{"formula": "Ta2Cr", "sg": "I4/mmm", "case": "+1% uniaxial strain along [110]", "xc": "MACE-MPA-0 (machine-learned potential)", "volume [Å³ per atom]": 16.1}
{"formula": "Cu3Na2P2Rb", "sg": "R-3m, rhombohedral", "xc": "PBEsol", "volume [Å³ per atom]": 19.9}
{"formula": "AsNb", "sg": "I41md, tetragonal", "xc": "PBEsol", "volume [Å³ per atom]": 17.2, "measured": "volume = 17.39 Å³/atom (diffraction)"}
{"formula": "Mn3Si2Te6", "sg": "P-31c", "xc": "PBEsol", "remark": "not the ground state", "volume [Å³ per atom]": 25.3}
{"formula": "Fe5CoNi", "sg": "Cm", "case": "-3% biaxial strain in the (100) plane", "xc": "GAM", "volume [Å³ per atom]": 11.6}
{"formula": "tetragonal Mo5Si3", "sg": "I4/mcm, tetragonal", "case": "+0.75% [110] uniaxial strain", "xc": "PBEsol", "volume [Å³ per atom]": 14.1, "measured": "unstrained Mo5Si3 (I4/mcm): volume = 14.17 Å³/atom (diffraction)"}
{"formula": "CdP2Pb", "sg": "P-4m2, tetragonal", "xc": "PBEsol", "volume [Å³ per atom]": 26.5}
{"formula": "Fe4CoSn2", "sg": "R-3m", "case": "at 6 GPa", "xc": "PBEsol", "volume [Å³ per atom]": 12.9}
{"formula": "anatase O2Ti", "case": "(001)-plane biaxial strain: -3%", "xc": "PET-OMat-S (machine-learned potential)", "volume [Å³ per atom]": 11.6, "measured": "unstrained O2Ti (I41/amd): volume = 11.36 Å³/atom (diffraction)"}
{"formula": "CrTa11", "sg": "Cmmm, orthorhombic", "case": "(001)-plane biaxial strain: +2.4%", "xc": "MACE-MPA-0 (machine-learned potential)", "volume [Å³ per atom]": 17.9}
{"formula": "NpCl3", "sg": "P63/m", "case": "+0.5% uniaxial strain along [0001]", "xc": "MS0", "volume [Å³ per atom]": 25.1, "measured": "unstrained NpCl3 (P63/m): volume = 25.36 Å³/atom (diffraction)"}
{"formula": "PtSiTa", "sg": "Pnma, orthorhombic", "case": "(001)-plane biaxial strain: +1.5%", "xc": "MACE-MPA-0 (machine-learned potential)", "volume [Å³ per atom]": 15.3}
{"formula": "In2Te", "sg": "Cmcm, orthorhombic", "xc": "HSE06", "volume [Å³ per atom]": 31.0}
{"formula": "Al2NiPt", "sg": "P4/mmm, tetragonal", "xc": "LDA", "volume [Å³ per atom]": 12.8}
{"formula": "Co2Nb", "sg": "P63/mmc, hexagonal", "xc": "PBEsol", "volume [Å³ per atom]": 12.3, "measured": "Co2Nb (Fd-3m): volume = 12.95 Å³/atom (diffraction)"}
{"formula": "CCl6Ga4O", "sg": "R3m, rhombohedral", "case": "pressurized to 1 GPa", "xc": "HSE06+D3", "volume [Å³ per atom]": 24.8}
{"formula": "ordered Ti1.5Hf1.5V", "sg": "Immm, orthorhombic", "case": "pressurized to 4 GPa", "xc": "PBEsol", "volume [Å³ per atom]": 16.8}
{"formula": "NbO7ScTi2", "sg": "Cmcm, orthorhombic", "xc": "r2SCAN", "volume [Å³ per atom]": 10.3}
{"formula": "AlFeGa", "sg": "I4mm, tetragonal", "xc": "PBE0", "volume [Å³ per atom]": 12.4}
{"formula": "In4PdPt", "sg": "P4/mmm, tetragonal", "xc": "PBEsol", "volume [Å³ per atom]": 21.4}
{"formula": "AgIn5La", "sg": "P4/mmm, tetragonal", "case": "(001)-plane biaxial strain: -2.25%", "xc": "HSE06", "volume [Å³ per atom]": 25.4}
{"formula": "δ′-NbN", "sg": "P63/mmc", "case": "+3% uniaxial strain along [11-20]", "xc": "r2SCAN", "volume [Å³ per atom]": 10.8, "measured": "unstrained NbN (P63/mmc): volume = 10.55 Å³/atom (diffraction)"}
{"formula": "C10H24P2O4", "sg": "C2/m, monoclinic", "case": "pressurized to 2 GPa", "xc": "r²SCAN+D4", "volume [Å³ per atom]": 8.2}
{"formula": "Ag2HfO6S", "sg": "Fm-3m, cubic", "case": "pressurized to 2.5 GPa", "xc": "HSE06", "volume [Å³ per atom]": 10.2}
{"formula": "ordered Mg0.5Zn0.5O", "sg": "Pmn21, orthorhombic", "xc": "LDA", "volume [Å³ per atom]": 11.6}
{"formula": "LiMgPdSn", "sg": "P4/nmm, tetragonal", "xc": "PBEsol", "volume [Å³ per atom]": 17.0, "measured": "LiMgPdSn (F-43m): volume = 16.54 Å³/atom (diffraction)"}
{"formula": "Zn2TiO4", "sg": "P4322", "case": "+1.5% biaxial strain in the (001) plane", "xc": "PBEsol", "volume [Å³ per atom]": 10.9, "measured": "unstrained Zn2TiO4 (P4322): volume = 10.81 Å³/atom (diffraction)"}
{"formula": "B4NbTi2", "sg": "Immm, orthorhombic", "xc": "PBEsol", "volume [Å³ per atom]": 9.8}
{"formula": "Ru2ScTi2V2Zr", "sg": "P-4m2, tetragonal", "xc": "HSE06", "volume [Å³ per atom]": 16.5}
{"formula": "ZrHg2Sb", "sg": "I-4m2", "xc": "PET-MAD-S 1.6 (machine-learned potential)", "volume [Å³ per atom]": 22.2}
{"formula": "MoNb2S6Se2W", "sg": "P1, triclinic", "case": "(001)-plane biaxial strain: -3%", "xc": "r²SCAN+D3(BJ)", "volume [Å³ per atom]": 18.2}
{"formula": "C3N6Sc2", "sg": "R-3c, rhombohedral", "xc": "PET-OMAD-S (machine-learned potential)", "volume [Å³ per atom]": 13.4}